DFT results

La3AsS2 (Immm) was studied in SevenNet-0 (machine-learned potential), where its formation energy equals -2.0 eV per atom.
Within DFT-HSE06, NiAs-type IrSn (at 3 GPa) is found to have a N(E) within ~0.2 eV of E_F of 0.283 states/eV per atom and a mean Fermi velocity ⟨v_F⟩ of 10.71 10⁵ m/s.
Within vdW-DF-C09, NiAs-type MgSe (P63/mmc) (+1% biaxial strain in the (0001) plane) is found to have a V/N of 21 A^3/atom.
Within PET-OMAD-S (machine-learned potential), Pb₇Ge₉ (#156) (on the lattice of Sn7Ge9) (remark: without LO-TO splitting) is found to have an ω_max(Γ) of 260 cm⁻¹.
Within r²SCAN+D3(BJ), chalcopyrite CuGaSe₂ (+1.5% biaxial strain in the (110) plane) is found to have a V/N of 22 A^3/atom. When unstrained CuGaSe2 (I-42d) is measured, the volume is 21.76 Å³/atom (293 K, diffraction).
Within DFT-PBEsol, PbCaF₄ (#141) is found to have a conduction-band effective mass of 0.90 m₀.
Lu3AlC2F4 (Cm) (on the lattice of Lu3ScC2F4) was studied in DFT-PBEsol (remark: without LO-TO splitting), where its ω_max(Γ) equals 684 cm⁻¹.
In4SbPBi2 (I-4) (+3% biaxial strain in the (001) plane) was studied in BLYP, where its energy relative to the unstrained structure equals 9.217 meV per atom and its direction-averaged in-plane stress σ_ip (positive for tension) equals 1.223 GPa.